First-principles data

Formula, Space group, System, Theory, Remark, Electron effective mass [electron masses], experimental value
Cd2HgZn2S5, R3m, -, r²SCAN+rVV10, -, 0.14, -
Al4SbAs2P, P-42m, -, PBE+SOC, -, 0.19, -
InGaBAlP4, Pm, -, DFT-LDA, -, 0.50, -
BaSrZrTiO6, Pmmm, -, DFT (PBE), -, 0.64, -
Ga1 In1 N2, Cm, -, DFT (PBE), -, 0.07, -
HfZrTiNi3Sn3, Cm, -, DFT (PBE), doubtful, 0.61, -
Ge1 O8 Si1 Sn2, Immm, -, SCAN, -, 0.25, -
Mg2 O8 Si1 Sn1 Zn2, Imm2, -, vdW-DF-cx, -, 0.27, -
CaH4CdO4, P2/m, -, revPBE+D3(BJ), -, 0.42, -
O1 S2 Sb2, C2/m, -, optB88-vdW, -, 0.38, -
Nb1 O5 V1, Pmn2₁, -, DFT (PBE), -, 1.66, -
Ga1 In1 Se2, C2/m, -, DFT (PBE), -, 0.19, -
Bi5 Sb1 Te9, Cm, "sheet, layer number N = 1", PBE+D3(BJ), -, 0.10, -
Sb4 Se3 Te3, C2/m, "sheet, number of layers: 2", PBE+D3, doubtful: the gap is so narrow that the bands may be inverted, 0.10, -
Rb2PtCl3Br3, R3m, -, r²SCAN+D3(BJ), -, 0.73, -
tetragonal SrTiO3, I4/mcm, -, DFT (PBEsol), -, 0.58, "electron mass 1.5 m_e (single crystal, quantum oscillations)"